In3GaSe3S (P3m1), +0.5% biaxial strain in the (0001) plane by PBE+D3(BJ) => harmonic average of the effective mass of holes over crystal directions 0.128 m₀, strain energy per atom 0.349 meV per atom, average in-plane stress (σxx + σyy)/2 (tensile > 0) 0.432 GPa
AuCl (P42/ncm) by GLLB-SC => harmonic average of the effective mass of holes over crystal directions 0.793 m₀
baddeleyite titania by PBEsol (remark: doubtful) => harmonic average of the effective mass of holes over crystal directions 2.491 m₀; vs lab value: TiO2 (anatase, I41/amd): hole mass 0.8 m_e
LaYO3 (lanthanum yttrium oxide) (P3m1) by mBJ (remark: doubtful) => harmonic average of the effective mass of holes over crystal directions 1.562 m₀
BaSnHf2O6 (P4/mmm) by MS2 (remark: doubtful) => harmonic average of the effective mass of holes over crystal directions 0.840 m₀
GaB4As5 (Cm) by PBEsol => harmonic average of the effective mass of holes over crystal directions 0.239 m₀
ordered Sn0.125Ge0.875S0.25Se0.75 (Pm), -0.8% biaxial strain in the (001) plane by rev-vdW-DF2 => harmonic average of the effective mass of holes over crystal directions 0.467 m₀, strain energy per atom 1.021 meV per atom, average in-plane stress (σxx + σyy)/2 (tensile > 0) -0.790 GPa
InGa5P6 (Cm) by PBEsol => harmonic average of the effective mass of holes over crystal directions 0.249 m₀
orthorhombic La2TiO5, +2% biaxial strain in the (001) plane, other dimensions held by r2SCAN => harmonic average of the effective mass of holes over crystal directions 2.756 m₀
Sn3SO6, 2D form by LDA => harmonic average of the effective mass of holes over crystal directions 1.053 m₀
CaMg2Bi2 (P-3m1), +3% uniaxial strain along [0001], other dimensions held by r²SCAN+D3(BJ) => harmonic average of the effective mass of holes over crystal directions 0.156 m₀, strain energy per atom 5.381 meV per atom, uniaxial normal stress (compression negative) 1.953 GPa; vs lab value: unstrained CaMg2Bi2 (P-3m1): hole mass 0.46 m_e (single crystal, density-of-states mass from room-temperature Seebeck and Hall data)
GeZrO4 (Pmn21) by r2SCAN => harmonic average of the effective mass of holes over crystal directions 1.801 m₀
ordered In0.5Ga0.25Al0.25N (Pm), +1% uniaxial strain along [010] by r2SCAN => harmonic average of the effective mass of holes over crystal directions 0.393 m₀, strain energy per atom 0.802 meV per atom, uniaxial normal stress (compression negative) 2.071 GPa
ordered W0.75Mo0.25S2 (P-6m2), +1.2% biaxial strain in the (0001) plane by PBE+D3(BJ) => harmonic average of the effective mass of holes over crystal directions 0.629 m₀, strain energy per atom 4.326 meV per atom, average in-plane stress (σxx + σyy)/2 (tensile > 0) 3.427 GPa
MgSiO3 (magnesium metasilicate) (Cm) by r2SCAN (remark: doubtful) => harmonic average of the effective mass of holes over crystal directions 1.637 m₀
ordered Mg0.2Zn0.8O (R3m), at 20 GPa by PBEsol => harmonic average of the effective mass of holes over crystal directions 0.626 m₀
GaAl3AsSb3 (Cm), +2% biaxial strain in the (100) plane, other dimensions held by GLLB-SC => harmonic average of the effective mass of holes over crystal directions 0.153 m₀
CaCdAsI (Pmm2) by PBEsol (remark: doubtful) => harmonic average of the effective mass of holes over crystal directions 1.819 m₀
ZrSiC2 (P63mc), +1.5% biaxial strain in the (0001) plane by PBE => harmonic average of the effective mass of holes over crystal directions 0.855 m₀, strain energy per atom 5.560 meV per atom, average in-plane stress (σxx + σyy)/2 (tensile > 0) 4.358 GPa
Bi3SbS3Te3 (R3m), -1% uniaxial strain along [1-100] by LDA => harmonic average of the effective mass of holes over crystal directions 0.191 m₀, strain energy per atom 0.541 meV per atom, uniaxial normal stress (compression negative) -0.622 GPa
BeCd2HgSe4 (Pm) by PBE => harmonic average of the effective mass of holes over crystal directions 0.157 m₀, Hill shear modulus 18.82 GPa, VRH Young's modulus 50.00 GPa
Ga4Al4P7As (P3m1), -0.5% uniaxial strain along [0001] by PBEsol => harmonic average of the effective mass of holes over crystal directions 0.278 m₀, strain energy per atom 0.278 meV per atom, uniaxial normal stress (compression negative) -0.811 GPa
YTaO4 (yttrium tantalate) (Cmmm) by LDA => harmonic average of the effective mass of holes over crystal directions 2.302 m₀
InSbSe2Te (R3m) by r²SCAN+rVV10 => harmonic average of the effective mass of holes over crystal directions 0.471 m₀